Computed values

| Crystal | Symmetry | Theory | Calculated band gap [eV] | expt. |
|---|---|---|---|---|
| triclinic VNbO5 | No. 2 | HSE06 | 3.22 | - |
| orthorhombic Bi2AgKS4 | No. 36 | HSE06 | 1.64 | - |
| trigonal palladium thiophosphate | No. 164 | HSE06 | 2.65 | band gap = 2.0 eV (trigonal layered kagome, single crystal, optical transmittance) |
| monoclinic Hg8MnO | No. 12 | PBEsol | 0.00 | - |
| cubic SnNi4Sc | No. 216 | r2SCAN | 0.00 | - |
| tetragonal SnRh2W7 | No. 123 | PBE | 0.00 | - |
| cubic CrCoTe | No. 216 | r2SCAN | 0.00 | - |
| YBeZrN3 | Cmcm | HSE06 | 1.25 | - |
| cubic Cr2RbF6 | No. 227 | PBE | 0.00 | - |
| triclinic Sn2TlRbF6 | No. 1 | HSE06 | 4.27 | - |
| monoclinic MoBe2ZnN4 | No. 7 | HSE06 | 3.19 | - |
| cubic Co6Mn2C | No. 221 | r2SCAN | 0.00 | - |